HSE06 gives Ga$_{2}$Al$_{5}$As$_{7}$ (No. 8) a theoretical widest gap near the Fermi level of 2.092 eV and a theoretical gap between filled and empty levels of 2.092 eV.

r²SCAN gives chromium gallium carbide MAX phase a density of states within about 0.4 eV of the Fermi level of 0.816 states/eV per atom.

LDA predicts that the (010) surface of Ag3O4 (P21/c) (4.6 Å film) has a work function of 6.73 eV.

OFR2 predicts that Ba$_{3}$Al$_{2}$Sn$_{2}$ (No. 71) has a density of states within about 0.2 eV of the Fermi level of 0.355 states/eV per atom.

r²SCAN gives α-SnS (Pnma) a lattice constant a of 11.38 Å, a lattice constant b of 3.956 Å and a lattice constant c of 4.557 Å. As measured, it has a = 11.32, b = 4.05, c = 4.242 Å (diffraction, on the paper's own axes).

r²SCAN predicts that the (001) facet of trirutile zinc tantalate (thickness t = 4.6 Å) has an ionization potential of 8.19 eV.

HSE06 predicts that Mg$_{2}$TeSO$_{8}$ (No. 115) has an onset of strong absorption (10 per μm) of 6.359 eV, a reflectance at 589 nm of 2.694 %, a refractive index at 589 nm of 1.393, an extinction coefficient at 589 nm of 0.000, a refractive index at 193 nm of 1.712 and an extinction coefficient at 193 nm of 0.206.

TASK gives the (100) surface of Al3AsSb2 (I-4m2) (10.6 Å film) an electron affinity of 3.98 eV.

LDA gives SnSeTe (No. 12) (remark: doubtful: it includes the strain energy of another functional's geometry) a formation energy of -0.21 eV/atom.

LDA gives the (0001) facet of ScAl$_{2}$Si$_{2}$ (No. 164) (thickness t = 18.5 Å) a theoretical band gap of 0.00 eV.

rev-vdW-DF2 predicts that the (10-10) facet of Mg$_{2}$HfPt$_{3}$ (No. 164) (thickness t = 11.8 Å) has a density of states within about 0.2 eV of the Fermi level of 0.496 states/eV per atom.

r2SCAN+D3(BJ) gives a neutral palladium vacancy (next to 8 Pd and 4 Ti) in Ti$_{2}$Pd$_{5}$ (No. 2) (28-atom supercell, Pd-rich conditions) (remark: doubtful: it includes the strain energy of another functional's geometry) a formation energy of 2.30 eV.

PET-OMat-S (machine-learned potential) predicts that a neutral platinum vacancy in Pt$_{2}$Pd$_{7}$ (No. 162) (27-atom supercell, Pd-rich conditions) has a formation energy of 1.13 eV.

WC predicts that the (110) facet of RhNi$_{3}$Al$_{4}$ (No. 123) (thickness t = 10.2 Å) (remark: doubtful: it includes the strain energy of another functional's geometry) has a surface energy of 1.81 J/m2.

r²SCAN gives IrNiCu$_{2}$ (No. 99) a lattice constant a of 2.617 Å, a lattice constant c of 7.020 Å, a density of 13.06 g/cm³, a mean distance to the nearest neighbour of 2.513 Å and a shortest distance between two atoms of 2.496 Å.

r2SCAN50 predicts that a neutral vanadium antisite on the zinc site (6-fold site) in ZnV$_{2}$O$_{4}$ (No. 160) (supercell size: 28 atoms) has a theoretical gap between filled and empty levels of 3.968 eV, a net spin moment of the cell of 19 μB and a largest spin moment on one atom of 2.325 μB.

PBEsol predicts that Al2B2P3Sb (R3m) has a bulk modulus of 99 GPa.

HSE06 predicts that the (10-10) surface of NiAs-type CoS (P63/mmc) (14.3 Å film) has a work function of 5.17 eV. In experiments on CoS (P63/mmc), the work function is 4.21 eV (powder, UPS).

LDA gives the (100) facet of Ga$_{5}$PSb$_{4}$ (No. 44) (thickness t = 8.5 Å) an ionization potential of 4.91 eV.

SCAN predicts that the (010) facet of CaAs$_{2}$ (No. 11) (thickness t = 5.7 Å) (remark: doubtful: it includes the strain energy of another functional's geometry) has a surface energy of 0.80 J/m2.

optB88-vdW predicts that a neutral strontium vacancy (site 1 of 2) in SrPdTe (No. 187) (supercell size: 36 atoms) has a density of states within about 0.4 eV of the Fermi level of 0.175 states/eV per atom.

vdW-DF2 predicts that a substitutional aluminum impurity at the zinc site (site 1 of 2) in MgTiRh$_{4}$Zn$_{2}$ (No. 123) (1 of 8 replaced) has a density of states within about 0.4 eV of the Fermi level of 0.371 states/eV per atom.

PBEsol+SOC gives a (101) film of NbPd (about 9 Å thick ({111} on the underlying cubic axes)) a work function of 4.75 eV.

HSE06 gives a substitutional tin impurity at the germanium site in CaGe$_{2}$P$_{2}$ (No. 166) (1 of 14 replaced) (remark: doubtful: it includes the strain energy of another functional's geometry) a substitution energy of -0.11 eV.